2H-silver gallium oxide [P6_3/mmc, no. 194] was studied in DFT-PBEsol, where its mean atomic volume equals 11.9 A^3/atom. Experiment gives AgGaO2 (Pna21) a volume of 13.59 Å³/atom (293 K, diffraction).
AgInSeS [R-3m, no. 166] (2 + 2 superlattice) was studied in DFT-r2SCAN, where its mean atomic volume equals 21.2 A^3/atom.
Within optPBE-vdW, CaMgGeSiN4 [P1] (2 + 2 superlattice) is found to have a mean atomic volume of 12.2 A^3/atom.
silicon diselenide [I-42d, no. 122] was studied in DFT-HSE06, where its mean atomic volume equals 26.6 A^3/atom. In the lab, SiSe2 (Ibam) shows a volume of 28.25 Å³/atom (diffraction).
Within DFT-r2SCAN, VMoGe4 [Cmmm, no. 65] (1 + 1 superlattice) is found to have a mean atomic volume of 14.8 A^3/atom.
CrAs2 [P63/mmc] was studied in DFT (LDA), where its mean atomic volume equals 16.4 A^3/atom.
Within DFT-HSE06, SrPtSn2Ge [I4mm, no. 107] is found to have a mean atomic volume of 24.1 A^3/atom.
NiAl2 [Fm-3m] was studied in SCAN+rVV10, where its mean atomic volume equals 14.6 A^3/atom.
RuWO4 [P-42_1m, no. 113] (2 + 2 superlattice) was studied in SCAN, where its mean atomic volume equals 10.8 A^3/atom.
Within DFT-r2SCAN, Cu3In [Pm-3m] is found to have a mean atomic volume of 13.9 A^3/atom.
Within EAM (force field), TiNi2Al2 [R3m] is found to have a mean atomic volume of 14.8 A^3/atom.
Pd4Ag2ZnHg [P4/mmm, no. 123] (1 + 1 superlattice) was studied in DFT-PBEsol, where its mean atomic volume equals 15.5 A^3/atom.
Al2SSe2 [I4_1md, no. 109] was studied in PET-OMat-S (machine-learned potential), where its mean atomic volume equals 28.1 A^3/atom.
VPdPt [Pmmn, no. 59] (2 + 2 superlattice) was studied in PET-MAD-S 1.6 (machine-learned potential), where its mean atomic volume equals 14.3 A^3/atom.
Within PET-OMat-S (machine-learned potential), Sc2MnFeCoAl [P2_1/m, no. 11] (1 + 1 superlattice) is found to have a mean atomic volume of 14.9 A^3/atom.
Os8AlGa [P4/m, no. 83] (1 + 1 superlattice) was studied in optPBE-vdW, where its mean atomic volume equals 14.5 A^3/atom.
Be8CoIrAl2 [P-4m2] (1 + 1 superlattice) was studied in DFT-r2SCAN, where its mean atomic volume equals 9.1 A^3/atom.
TiCo2Al2 [R3m, no. 160] was studied in DFT-PBEsol, where its mean atomic volume equals 13.0 A^3/atom.
Within DFT-PBEsol, TiCdMg2 [P4/mmm, no. 123] is found to have a mean atomic volume of 19.2 A^3/atom.
Within DFT-PBEsol, BaEuZn4Si3Ge [Cm] (2 + 2 superlattice) is found to have a mean atomic volume of 18.9 A^3/atom.
Co2AgAl [P4/mmm, no. 123] was studied in MACE-MPA-0 (machine-learned potential), where its mean atomic volume equals 13.2 A^3/atom.
rhombohedral tungsten disulfide was studied in HSE06+D3(BJ), where its mean atomic volume equals 16.7 A^3/atom. In the lab, WS2 (R3m) shows a volume of 17.74 Å³/atom (diffraction).
MgIrRuCoC [Pmm2] (2 + 2 superlattice) was studied in MACE-MPA-0 (machine-learned potential), where its mean atomic volume equals 12.5 A^3/atom.
Within DFT-r2SCAN, LaAuAlGa2 [Imm2, no. 44] is found to have a mean atomic volume of 20.5 A^3/atom.